trigonal BiTeI (P3m1) / HSEsol / total (electronic + ionic) dielectric constant: 26
fluorite ThO2 / optB88-vdW / lattice parameter along the a axis: 5.617 angstrom; vs experimental value: a = 5.61 Å (X-ray diffraction)
stannite Cu2CdSnSe4 (I-42m) / BLYP / E_form: -0.4 eV/atom
Y3Ga5O12 (Ia-3d) / DFT (PBEsol) / calculated energy gap: 3.5 eV; vs experimental value: optical gap 5.93 eV (8 K, host exciton peak)
C15 TmPt2 / DFT (PBE) / E_form: -1.1 eV/atom
zinc-blende BeSe (F-43m) / rev-vdW-DF2 / volume: 17 Å^3/atom
monoclinic Hg2SO4 (P2/c) / revTPSS / lattice parameter along the a axis: 6.304 angstrom / length of lattice vector b: 4.563 angstrom / unit cell dimension c: 8.497 angstrom / lattice angle β: 92.32 deg; vs experimental value: a = 6.28, b = 4.427, c = 8.367 Å (X-ray diffraction, on the paper's own axes)
ZrSeS (P3m1) / PBE0 / volume: 27 Å^3/atom
1T-TiSe2 / B3LYP (remark: it relaxed far from the starting structure; without LO-TO splitting) / highest Γ-point phonon frequency: 303 cm⁻¹
tetragonal ZrSiS (P4/nmm) / r2SCANh (remark: the same as without the splitting, since it is a metal in r²SCANh) / highest zone-center phonon frequency with LO-TO splitting: 344 cm⁻¹
olivine-type BeAl2O4, single point on the r2SCAN geometry / r2SCANh / calculated smallest direct band-gap energy E_g,dir: 8.27 eV; vs experimental value: band gap 9.0 eV (chrysoberyl, single crystal)
orthorhombic Tl3AsS4 (Pnma), lattice parameters and atomic positions from r2SCAN+rVV10 / G0W0 and the Wannier-Mott model, for the lowest exciton, which may be dark or indirect (remark: with the binding by the Wannier–Mott model) / calculated optical bandgap (E_g^opt): 2.47 eV; vs experimental value: band gap 1.8 eV